In experiments on Na3Sn2ClF6 (R-3c), the band gap is 3.88 eV (UV-vis-NIR diffuse reflectance). At the G₀W₀@PBE level, Na<sub>3</sub>Sn<sub>2</sub>ClF<sub>6</sub> [R-3c, No. 167] (geometry: r2SCAN) shows a computed band gap of 5.45 eV.
When Co (P63/mmc) is measured, the ordered moment is 1.71 μB (powder, for Co). At the DFT (r2SCAN) level, hcp Co [P63/mmc] shows a spin moment of Co of 1.88 μB.